DFT results

Crystal & Space group & System & measured & Theory & Remark & Result \\
\hline
Fe$_2$Co$_2$Ni & #44 & - & - & PBEsol & - & DOS near E$_F$ (about ±0.4 eV) 1.071 states/eV per atom; spin polarisation near the Fermi level -55.31 %; largest single-site spin moment (m$_{max}$) 2.624 μ_B \\
rock-salt AgCl & - & - & volume 21.33 Å³/atom (diffraction) & PBE & - & volume per atom 22 Å^3/atom \\
LaAu$_2$ & #191 & - & - & PET-OMAD-S (machine-learned potential) & doubtful: it relaxed to a cell whose proportions differ from the given one's by over 8% & volume per atom 23 Å^3/atom \\
MoSTe & R3m & - & - & r²SCAN+D3(BJ) & - & a 3.350 angstrom; lattice parameter c 19.52 angstrom \\
HfO$_2$ & - & (100) slab, ≈8 Å thick, O → Se substitution at the outermost O sites & - & HSE06@PBE & - & EA 4.4 eV \\
Sn3PtSe8 & P-3m1 & neutral Se vacancy (site 3 of 4), 36-atom cell, from the pure elements & - & rVV10 & - & formation enthalpy 1.9 eV \\
In$_2$GaAs$_3$(1 0 0) slab & #119 & slab thickness = 8.4 Å & - & vdW-DF & - & EA 3.9 eV \\
K$_2$Ba$_3$Sr$_3$(11-20) slab & #160 & slab thickness = 10.6 Å & - & SevenNet-l3i5 (machine-learned potential) & - & surface formation energy 0.1 J m-2 \\
Ga$_6$AsSb$_5$ & #8 & Si replacing Ga (site 6 of 6), substituted fraction x = 1/18 & - & PET-OMat-S (machine-learned potential) & - & substitutional energy 1.0 eV \\
Si3GeSn2 & Imm2 & - & - & PBEsol & - & volume per atom 25 Å^3/atom \\
Li$_3$AuS$_2$(0 1 0) slab & #72 & slab thickness = 16.9 Å & - & PBE & doubtful: it includes the strain energy of another functional's geometry & surface formation energy 0.5 J m-2 \\
AlGaTeSe & #156 & - & - & PBE+D3(BJ) & - & calculated density 4.612 g cm⁻³; nearest-neighbor distance averaged over all atoms 2.527 angstrom; a 3.916 angstrom; lattice parameter c 16.44 angstrom; mean nearest-neighbour (NN) distance of gallium for a coordination number of 4 2.558 angstrom; mean nearest-neighbour (NN) distance of aluminum for a coordination number of 4 2.544 angstrom \\
Bi$_5$SbTe$_9$ & - & neutral Te vacancy (site 7 of 9) in a sheet, supercell size: 30 atoms & - & PBEsol & doubtful & E$_{vac}$ − E$_{VBM}$ 4.9 eV \\
L12 Fe$_3$Pd(1 1 1) slab & - & slab thickness = 4.3 Å & - & WC & doubtful: it includes the strain energy of another functional's geometry & surface formation energy 2.1 J m-2 \\
Hf$_2$ZrTiO$_8$ & #111 & Ta replacing Zr, substituted fraction x = 1/4 & - & r²SCAN+D3(BJ)-ATM & - & net μ$_{spin}$ per cell 1 μ_B; largest single-site spin moment (m$_{max}$) 0.346 μ_B \\
Ga$_2$Al$_3$P$_3$As$_2$(0 1 0) slab & #8 & slab thickness = 7.8 Å & - & HSE06@PBE & - & EA 4.0 eV \\
PdNiGe(1 0 0) slab & #129 & slab thickness = 3.6 Å & - & PET-OMat-S (machine-learned potential) & - & surface formation energy 1.4 J m-2 \\
Co$_3$NiSi$_8$ & #221 & neutral Co vacancy, supercell size: 24 atoms & - & rSCAN & - & DOS near E$_F$ (about ±0.4 eV) 0.259 states/eV per atom \\
Hf4N3 & R3m & - & - & PBEsol & doubtful: the average over energy may be far from the value at the Fermi level itself, and can even change the other way & DOS near E$_F$ (about ±0.4 eV) 0.420 states/eV per atom \\
rock-salt InN & Fm-3m & (110) surface, 21.4 Å film & - & r2SCAN & - & DOS near E$_F$ (about ±0.2 eV) 0.066 states/eV per atom \\
InB$_2$N$_3$ & #167 & 2D slab, 1-layer-thick film & - & rev-vdW-DF2 & - & nearest-neighbor distance averaged over all atoms 1.567 angstrom; thickness excluding van der Waals radii 0.000 angstrom; a 4.897 angstrom \\
niningerite (MgS) & - & neutral native Mg interstitial, supercell of 54 atoms, under magnesium-rich conditions & - & PBE+D3(BJ) & doubtful: it includes the strain energy of another functional's geometry & formation enthalpy 4.7 eV \\
Zn$_2$PBr & #160 & 2D slab, 1-layer-thick film & - & r2SCAN & doubtful & EA 3.7 eV \\
PtS2 & P-3m1 & sheet, 3 layers & - & MACE-MPA-0+D3(BJ) (machine-learned potential) & - & cleavage energy E$_{cl}$ 0.6 J m-2 \\